How well do first-principles methods describe C4H6N6O6 (P-1)?

### Volume
| source | value | notes |
|---|---|---|
| r2SCAN+rVV10 | 9.14 Å³/atom | calculated |
| lab | 10.19 Å³/atom | 296 K, diffraction |